Simulation summary

Crystal; Space group; System; Method; Remark; Computed band gap [eV]; lab value
zeta-Mn₂N; -; uniaxial strain ∥ [001]: +2.4%; DFT (LDA); -; 0.00; -
ZnGeN₂; P3m1, trigonal; +1.6% (101̄0) biaxial strain; DFT (PBE); doubtful: the gap is so narrow that the bands may be crossed or inverted; 0.03; ZnGeN2 (Pna21): band gap = 3.4 eV (vapor-liquid-solid grown, photoluminescence)
InBPAs; P3m1, trigonal; -1.6% (101̄0) biaxial strain; DFT (PBEsol); -; 0.00; -
β-Ga₂O₃; C2/m, monoclinic; +1.2% (001) biaxial strain; HSE06@PBE; -; 3.83; unstrained Ga2O3 (β, C2/m): band gap = 4.85 eV (approximate)
K₆NI₃; Fm3̄m, cubic; cell parameters taken from Tl₆NI₃; DFT (PBEsol); -; 0.00; -
PbSbAsO₆; P312, trigonal; +2% (0001) biaxial strain; GW (G₀W₀@PBE); -; 3.19; -
CdMnSSe; Cm, monoclinic; biaxially strained by -1.5% in the (001) plane, cell otherwise fixed; optB88-vdW; -; 0.49; -
LiInTe₂; I4̄2d, tetragonal; cell parameters taken from LiGaTe₂; PBE0@PBE; -; 3.01; unstrained LiInTe2 (tetragonal, I-42d): band gap = 1.5 eV (direct)
ZrTe₂; P3̄m1, trigonal; P = 6 GPa; DFT (LDA); -; 0.00; -
AgCl; P6₃mc, hexagonal; -; hybrid DFT (HSE06); -; 2.66; AgCl (Fm-3m): band gap = 3.33 eV
InAlPSb; P4̄m2, tetragonal; -; DFT (r2SCAN); -; 0.55; -
SiGe; P3m1; +0.8% biaxial strain in the (0001) plane; DFT (PBEsol); -; 0.30; Si0.5Ge0.5 (alloy, amorphous): optical gap = 1.45 eV (film, hydrogenated a-Si,Ge:H, about 50 at.% Ge, glow discharge, Tauc plot)
InGa₂Al₃As₆; Cm, monoclinic; biaxially strained by -1.5% in the (001) plane, cell otherwise fixed; HSE06@PBE; -; 1.50; -
double perovskite Cs₂NaLaCl₆; -; -; DFT (PBEsol); -; 4.75; -
GeSi7; P-43m; -; GFN1-xTB (tight binding); -; 0.23; -
Sn3Si5; R3m; -; DFT (r2SCAN); -; 0.19; -
Ga6P5As; C222; -; revPBE+D3(BJ)+SOC; -; 1.53; -
Pb₂ZrHfO₆; Cm, monoclinic; -; vdW-DF2; -; 2.73; -
ScGaN2; R-3m; -; DFT (PBEsol); -; 1.38; -
CoNi₂Cu; C2/m, monoclinic; -2% (001) biaxial strain; DFT (LDA); -; 0.00; -
LaZrNO₂; Pmma, orthorhombic; -; DFT (PBEsol); -; 1.31; LaZrNO2 (Pnma): band gap = 2.8 eV
InGa3Se4; P3m1; on the lattice of InGa3S4; hybrid DFT (HSE06); doubtful: the step to a band edge, which was taken from another method's bands, may not hold here; 1.45; -
BiSbSe₃; -; ultrathin sheet, -2% equibiaxial in-plane strain; hybrid DFT (HSE06); doubtful: the step to a band edge, which was taken from another method's bands, may not hold here; 1.19; -
CuSbTe₂; Pnma, orthorhombic; -; B3LYP; -; 1.05; -